When CaZn2Se3 in P3m1 is calculated with PET-OMat-S (machine-learned potential) (remark: doubtful: the cell is unstable against strain in DFT), the single-crystal elastic constant C11 is 63.08 GPa, the single-crystal elastic constant C12 is 31.69 GPa, the single-crystal elastic constant C13 is 28.08 GPa, the single-crystal elastic constant C33 is 89.33 GPa and the single-crystal elastic constant C44 is -10.15 GPa.

When AgYSe2 in #5 (cell parameters taken from YAgS2) is calculated with r²SCANh, the calculated band gap is 1.49 eV.

We ran r²SCAN+SOC on Bi2NbTa in #25 and found that its ΔH_f is 0.44 eV atom⁻¹.

We ran PBEsol on RuSrBa2Se6 in #148 and found that its ΔH_f is -1.06 eV atom⁻¹.

When SnIn2Rh2 in #164 is calculated with HSEsol, the calculated band gap is 0.00 eV.

We ran PBEsol on AgSrI5Br in #1 and found that its lattice parameter along the a axis is 4.881 Å, its b-axis length is 8.043 Å, its lattice constant c is 8.316 Å, its crystal density is 4.676 g/cm3 and its mean distance to the closest neighbouring atom is 2.808 Å.

When CoTa2 in #140 is calculated with PBEsol+DMFT, the largest paramagnetic-state d-shell local moment at long times is 0.045 Bohr magnetons, the largest instantaneous d-shell magnetic moment is 1.435 Bohr magnetons and the quasiparticle mass renormalisation is 1.076.

In the lab, CsH (Fm-3m) shows a band gap of 4.4 eV (at zero pressure). We ran RS-DDH on CsH in P63/mmc and found that its calculated minimum vertical band gap is 4.357 eV.

We ran HSE06 on Mo2MgO4 in #227 (under an applied pressure of 12 GPa) and found that its lowest optical-branch frequency at the BZ center (negative for an imaginary mode) is -732.9 1/cm.

When alpha-strontium metasilicate (under biaxial strain of +3.6% in the (001) plane, other dimensions fixed) is calculated with DD-r²SCANH, the calculated minimum vertical band gap is 8.387 eV.

When K2Li4LaAcAs4 in C2/m (+1% biaxial strain in the (001) plane) is calculated with TASK, the calculated band gap is 1.94 eV.

In the lab, unstrained Ca3WO6 (P21/c) shows a volume of 12.91 Å³/atom (diffraction). When Ca3WO6 (tricalcium tungstate) in #12 (uniaxial [100] strain of +3%) is calculated with PET-MAD-S 1.6+D3(BJ) (machine-learned potential), the atomic volume is 13.1 Å³ per atom.

When LaRbO2 in #166 (cell parameters taken from KLaO2) is calculated with r²SCAN+D3(BJ), the calculated band gap is 3.70 eV.

When Y2MgSiN4 in #121 is calculated with r2SCAN, the electron effective mass is 0.31 m_e.

We ran PET-OMAD-S (machine-learned potential) on β-Ti3Au in Pm-3n and found that its incompressibility is 135 GPa.

We ran PBEsol+SOC on ZnPt3V2 in #123 and found that its density of states within about 0.2 eV of the Fermi energy is 0.619 states/eV per atom.

When GaIn3P3Sb in #25 is calculated with PBEsol, the atomic volume is 25.9 Å³ per atom.

When ZrHf3CN3 in #221 is calculated with OFR2, the density of states within about 0.2 eV of the Fermi energy is 0.275 states/eV per atom.

We ran HISS on Heusler AlIr2Mn and found that its calculated band gap is 0.00 eV.

We ran HSE12 on PtPd2Se6 in #148 (remark: doubtful: it includes the strain energy of another functional's geometry) and found that its mixing energy relative to PdSe2 and PtSe2 in the P-3m1 structure is 8.369 meV per atom.

In the lab, unstrained MnAl (τ, P4/mmm) shows an ordered moment of 1.94 μB (for Mn). We ran r2SCAN on L10 manganese aluminum (uniaxial [100] strain of -0.5%) and found that its density of states within about 0.2 eV of the Fermi energy is 0.507 states/eV per atom, its average band velocity magnitude at E_F is 5.461 10⁵ m/s, its spin polarisation in the vicinity of the Fermi level is -44.20 %, its maximum site-projected spin moment is 2.896 Bohr magnetons, its E_strain is 0.208 meV per atom and its uniaxial stress (tension positive) is -1.151 GPa.

When Au8TaSc in #83 is calculated with LAK, the atomic volume is 18.7 Å³ per atom.

When CoCaLiH6 in #216 is calculated with HSE06, the calculated band gap is 4.49 eV.

When BiCaBO4 in #12 is calculated with PBEsol, the atomic volume is 13.1 Å³ per atom.

We ran WC on Pt3Al in Pm-3m and found that its density of states within about 0.2 eV of the Fermi energy is 0.682 states/eV per atom and its average band velocity magnitude at E_F is 3.846 10⁵ m/s.

When O1-nickel dioxide in #164 ([11-20], [0001] shear strain component = +1.5%) is calculated with MS0, the calculated minimum vertical band gap is 1.956 eV.

When Sn2ZrSe4Te2 in #156 is calculated with r²SCAN+rVV10, the density of states within about 0.2 eV of the Fermi energy is 0.140 states/eV per atom.

When LiK3O2 in #72 is calculated with HSE06, the calculated band gap is 3.16 eV.

We ran r²SCAN+D3(BJ) on Ag2KCsO4 in #5 (remark: without LO-TO splitting) and found that its highest-frequency Γ mode without LO–TO splitting is 597 1/cm.

When MgTe (magnesium telluride) in #166 (uniaxial [11-20] strain of -1%) is calculated with r²SCAN+D3(BJ) (remark: without LO-TO splitting), the highest-frequency Γ mode without LO–TO splitting is 264 1/cm.

When Cu2AgAl in #10 (cell parameters taken from NiAgCu2) is calculated with WC, the density of states within about 0.2 eV of the Fermi energy is 0.289 states/eV per atom and the average band velocity magnitude at E_F is 8.971 10⁵ m/s.

In the lab, BeO (P63mc) shows a band gap of 10.5 eV (300 K, average over anisotropy). We ran WC on BeO in P42/mnm and found that its calculated band gap is 7.08 eV.